{"compound": "Ca5MgGa2", "space_group": "Fmmm", "system": "neutral Ga-on-Ca antisite (14-fold site), 32-atom cell", "method": "HSE12", "D(E) averaged from about 0.4 eV below to about 0.4 eV above EF [states/eV per atom]": 0.558}
{"compound": "W5Mo7", "space_group": "#12", "method": "r²SCAN", "lattice parameter a [Å]": 13.40, "unit-cell parameter b [Å]": 3.161, "lattice constant c [Å]": 8.923, "theoretical density [g/cc]": 13.98, "mean nearest-neighbour (NN) spacing [Å]": 2.732, "conventional unit cell angle β [degrees]": 90.02}
{"compound": "TaPt", "space_group": "#51", "system": "(001) slab, 5.0 Å slab", "method": "r2SCAN+SOC", "vacuum work function [eV]": 4.2}
{"compound": "IrCo2Al4", "space_group": "#166", "method": "r²SCAN", "lattice parameter a [Å]": 4.083, "lattice constant c [Å]": 19.45}
{"compound": "rock-salt SrPo", "method": "r²SCAN", "volume per atom [Å^3/atom]": 40, "lab value": "volume = 39.23 Å³/atom (diffraction)"}
{"compound": "KBiSSe", "space_group": "#160", "system": "(11-20) slab, 10.4 Å slab", "method": "rMS-RPBEl", "calculated lowest direct bandgap [eV]": 1.593}
{"compound": "Mo2ReSe6", "space_group": "#8", "system": "free-standing 2D crystal, layer number N = 1", "method": "WC", "calculated band gap [eV]": 0.0}
{"compound": "RuBC", "space_group": "#38", "method": "vdW-DF3-opt1", "volume per atom [Å^3/atom]": 9}
{"compound": "Cd3Hg2Zn2S7", "space_group": "#8", "system": "Bi_Hg (site 1 of 2), 1/6 substitution", "method": "GGA-PBEsol", "calculated largest gap near EF [eV]": 0.675, "calculated HOMO-LUMO energy gap ΔEHL [eV]": 0.000}
{"compound": "BeAg2GeSe4", "space_group": "#82", "system": "Cl_Se, 1/16 substitution", "method": "HSE06", "lattice parameter a [Å]": 5.930, "lattice constant c [Å]": 10.65, "average distance from the impurity site to the 4 nearest atoms [Å]": 2.691, "relative change in mean atomic volume [%]": 1.267}
{"compound": "CaRh2GaSi", "space_group": "#107", "method": "r2SCAN+D3(BJ)", "volume per atom [Å^3/atom]": 17}
{"compound": "Au5Ag6Ga", "space_group": "#12", "system": "Ag_Au⁰ (next to 6 Ag, 4 Au and 2 Ga), 36-atom supercell", "method": "LDA", "D(E) averaged from about 0.4 eV below to about 0.4 eV above EF [states/eV per atom]": 0.287}
{"compound": "BaCu3InS4", "space_group": "#40", "system": "Ga_In, 1/4 substitution", "method": "HSE06", "remark": "doubtful: it includes the strain energy of another functional's geometry", "substitution energy [eV]": -0.4}
{"compound": "RuSbAs", "space_group": "#14", "system": "(010) slab, 12.8 Å slab", "method": "HSE06", "CBM depth below vacuum [eV]": 4.6}
{"compound": "TiMn2S6", "space_group": "P-3m1", "system": "Cl substituting for S (site 2 of 3), 1 in 24", "method": "PBEsol+DMFT", "maximum dynamically screened moment of a d shell in the paramagnetic state [Bohr magnetons]": 3.092, "maximum equal-time d-shell moment [Bohr magnetons]": 3.345}
{"compound": "BaPdI4O12", "space_group": "#1", "system": "Sn_I (site 3 of 4), dopant: Sn, 25%", "method": "LDA", "net magnetic moment of the simulation cell (spin only) [Bohr magnetons]": 1, "maximum local spin moment [Bohr magnetons]": 0.403}
{"compound": "Fe5Co3PdNi", "space_group": "#99", "system": "(110) slab, 7.6 Å slab", "method": "GGA-PBEsol", "vacuum work function [eV]": 4.9}
{"compound": "Ti2IrAl3", "space_group": "#194", "system": "V_Ti⁰, pure-element reservoirs, 36-atom supercell", "method": "HSE06", "remark": "doubtful: it includes the strain energy of another functional's geometry", "formation enthalpy [eV]": 3.2}
{"compound": "Ni2Mn3O8", "space_group": "#12", "method": "HISS", "calculated largest gap near EF [eV]": 3.765, "calculated HOMO-LUMO energy gap ΔEHL [eV]": 3.765, "maximum local spin moment [Bohr magnetons]": 2.726}
{"compound": "rhombohedral β-CuCNS", "system": "W_Cu, 1/8 substitution", "method": "HSE06", "calculated HOMO-LUMO energy gap ΔEHL [eV]": 0.860, "net magnetic moment of the simulation cell (spin only) [Bohr magnetons]": 1, "maximum local spin moment [Bohr magnetons]": 0.208}
{"compound": "FePtPdNi", "space_group": "#119", "system": "(100) slab, 7.6 Å slab", "method": "HSE06", "magnetization M [μ_B/atom]": 1.3}
{"compound": "Y2PdGe2", "space_group": "#127", "system": "(100) slab, 6.8 Å slab", "method": "HSE06", "vacuum work function [eV]": 3.5}
{"compound": "Rh2Pt3", "space_group": "#139", "system": "(001) slab, 9.7 Å slab", "method": "HSE06", "calculated band gap [eV]": 0.0}
{"compound": "Sc4RuCo", "space_group": "#97", "system": "(100) slab, 12.5 Å slab", "method": "N12", "D(E) averaged from about 0.2 eV below to about 0.2 eV above EF [states/eV per atom]": 0.895}
{"compound": "CsCdInP2", "space_group": "C2/m", "method": "MACE-MPA-0+D3(BJ) (machine-learned potential)", "remark": "without LO-TO splitting", "top zone-centre optical mode [cm⁻¹]": 325}
{"compound": "NiBi2O6", "space_group": "#136", "system": "(001) slab, 19.5 Å slab", "method": "SOGGA", "D(E) averaged from about 0.2 eV below to about 0.2 eV above EF [states/eV per atom]": 0.404, "DOS spin polarization near EF [%]": -0.56}
{"compound": "davemaoite (CaSiO3)", "space_group": "#221", "system": "Rh_Si, 1/8 substitution", "method": "PBEsol+SOC", "net magnetic moment of the simulation cell (spin only) [Bohr magnetons]": 0.934, "maximum local spin moment [Bohr magnetons]": 0.433, "largest orbital moment magnitude on any atom [Bohr magnetons]": 0.195}
{"compound": "SrMg2P2", "space_group": "P-3m1", "system": "(11-20) surface, 8.6 Å film", "method": "GGA-PBEsol", "CBM depth below vacuum [eV]": 2.8}
{"compound": "MgZn2Se3", "space_group": "#119", "system": "(100) slab, 8.1 Å slab", "method": "r2SCAN+D3(BJ)", "surface energy γ [J m-2]": 0.6}
{"compound": "UHg2", "space_group": "P6/mmm", "system": "(10-11) surface, 9.8 Å film", "method": "PBEsol+SOC", "magnetization M [μ_B/atom]": 0.4}
{"compound": "ordered Si0.5Ge0.5", "space_group": "#11", "system": "As_Ge (next to 1 Ge and 3 Si), dopant: As, 6.25%", "method": "r²SCAN", "calculated largest gap near EF [eV]": 0.607, "calculated HOMO-LUMO energy gap ΔEHL [eV]": 0.000, "lab value": "Si0.5Ge0.5 (alloy, amorphous): optical gap = 1.43 eV (film, hydrogenated a-Si,Ge:H, about 50 at.% Ge, magnetron sputtered, Tauc plot)"}
{"compound": "Pb4Sn3Te7", "space_group": "#2", "system": "V_Sn⁰ (site 1 of 2), 28-atom supercell", "method": "GGA-PBEsol", "average outward displacement of the defect's nearest neighbors [Å]": 0.017, "greatest distance moved by any host atom [Å]": 0.148}